Simulation summary

| Crystal | Symmetry | Case | Functional | Remark | Result | expt. |
|---|---|---|---|---|---|---|
| B2 TiRu | Pm-3m | Mn substituting for Ru, 1 in 16 | r2SCAN | doubtful | ΔE_sub 1.2 eV | - |
| CaAg2GeF8(010) surface | Cmmm, orthorhombic | slab thickness = 3.8 Å | PET-MAD-S 1.6 (machine-learned potential) | - | surface energy σ 0.1 J/m² | - |
| Y2ScIn2 | P4/mbm, tetragonal | - | HSE06 | - | calculated band gap 0.0 eV | - |
| BiCrS3 | P-1 | Sn substituting for Bi, 1 in 6 | r2SCAN+rVV10 | - | ΔE_sub -0.2 eV | - |
| CaY2Cu(110) surface | P4/mmm, tetragonal | slab thickness = 4.9 Å | HSEsol+SOC | - | electronic density of states near the Fermi level (within about 0.2 eV) 0.521 states/eV per atom | - |
| ordered Bi2S0.5Te2.5 | P1, triclinic | Sb dopant on a Te site (site 5 of 5), 1 out of 15 | PET-OMat-S+D3(BJ) (machine-learned potential) | - | ΔE_sub 0.7 eV | - |
| Ti4SiN2 | Cmcm, orthorhombic | - | r2SCAN | - | unit-cell edge length a 3.149 Å; lattice constant b 10.13 Å; c 10.61 Å | - |
| BaMnP | P4/nmm | (100) surface, 9.4 Å film | HSE06 | doubtful: it includes the strain energy of another functional's geometry | surface energy σ 0.7 J/m² | - |
| Sr3PtAl3Sn2 | P-62m | - | r2SCAN-L | - | electronic density of states near the Fermi level (within about 0.4 eV) 0.445 states/eV per atom | - |
| Sr2Cu2OSeF2 | P4mm, tetragonal | - | HSE06 | doubtful | direction-averaged hole mass mh (harmonic mean) 0.982 m_e | - |
| KBiSe2 | R3m | neutral Se vacancy (site 2 of 2), 28-atom cell | vdW-DF-cx | - | calculated widest band gap in the vicinity of the Fermi level 0.875 eV; calculated occupied-unoccupied gap 0.875 eV | undoped KBiSe2 (R-3m): band gap = 1.09 eV (powder, diffuse reflectance) |
| RhPt2Ni2Al5 | P4/mmm, tetragonal | - | PET-OMat-S (machine-learned potential) | - | C44 89.33 GPa; ν_VRH 0.360; polycrystalline longitudinal sound velocity 5.146 km/s; polycrystalline shear wave velocity 2.405 km/s; ΘD (elastic) 339.2 K | - |
| BaLa3 | R-3m, rhombohedral | - | PET-OMAD-S (machine-learned potential) | - | B0 18 GPa | - |
| Fe3Co2Ni(11-20) surface | P3m1, trigonal | slab thickness = 6.1 Å | HISS | not the ground state | magnetization M 2.3 μB per atom | - |
| CaPd2PAs(100) surface | I4mm, tetragonal | slab thickness = 8.4 Å | r2SCAN | - | nearest-neighbor distance averaged over all atoms 2.476 Å; vertical distance between the film's topmost and bottommost nuclei 6.811 Å; minimum nearest-neighbour distance 2.301 Å | - |
| Sr2Sc2Bi2S | I4/mmm | (100) surface, 7.3 Å film | HISS | - | calculated band gap 0.0 eV | - |
| L12 TiIr3 | - | - | LDA | - | electronic density of states near the Fermi level (within about 0.2 eV) 0.687 states/eV per atom; mean magnitude of the group velocity on the Fermi surface 4.848 10⁵ m/s | - |
| TiTaMoAl(110) surface | P4mm, tetragonal | slab thickness = 11.5 Å | HSE06 | - | calculated band gap 0.0 eV | - |
| BaTiP2O8 | P-3 | - | mBJ | - | direction-averaged hole mass mh (harmonic mean) 3.923 m_e | - |
| Mn2Fe4Ni | R-3m, rhombohedral | - | PBEsol | - | calculated band gap 0.0 eV | - |
| Ba2Ag4Bi3Sb | C222, orthorhombic | Pb dopant on a Bi site (5-fold site), 1 out of 9 | PBEsol | - | electronic density of states near the Fermi level (within about 0.4 eV) 0.371 states/eV per atom | - |
| LaW8C9 | Cc | middle pair | r2SCAN | - | electronic density of states near the Fermi level (within about 0.4 eV) 0.359 states/eV per atom; pair interaction energy (negative = attractive) -0.938 eV | - |
| ZnSn2Bi | R3m, rhombohedral | - | PBEsol | without LO-TO splitting | top zone-centre optical mode 150 cm^-1 | - |
| YO2(010) surface | C2/m, monoclinic | slab thickness = 9.3 Å | HSE06 | - | calculated lowest direct bandgap 3.866 eV | - |